compound, symmetry, case, functional, theoretical direct band gap [eV], lab value
SnTeO4, Cmmm, P = 5 GPa, PBE0@PBE, 3.528, -
CaF2, Fm-3m, -, B3LYP, 10.04, smallest direct gap = 12.1 eV (far-UV reflectance)